First-principles data

- PtCu2Al2 [R3m]: SevenNet-l3i5 (machine-learned potential) average volume per atom 14.1 Å^3/atom
- Hf2SrBaO6 [P4/mmm], P4/mmm ordered phase, 33% dissimilar pairs: PBE average volume per atom 14.6 Å^3/atom
- MoNbN2 [P-3m1]: r2SCAN average volume per atom 10.4 Å^3/atom
- rock-salt FeO, biaxial ε_∥ = +2.4%, (111) plane: PBEsol average volume per atom 9.7 Å^3/atom [measured: unstrained FeO (Fm-3m): volume = 10.12 Å³/atom (298 K, diffraction)]
- VTaCN [R3m]: SevenNet-l3i5 (machine-learned potential) average volume per atom 10.1 Å^3/atom
- GaIn2Cu3Se6 [P-4m2]: revPBE+D3(BJ) average volume per atom 23.3 Å^3/atom
- Ge2STe [Cm]: SevenNet-0 (machine-learned potential) (remark: doubtful: it relaxed to a cell whose proportions differ from the given one's by over 8%) average volume per atom 26.7 Å^3/atom
- ZnGeH6 [Imma]: PBE average volume per atom 12.8 Å^3/atom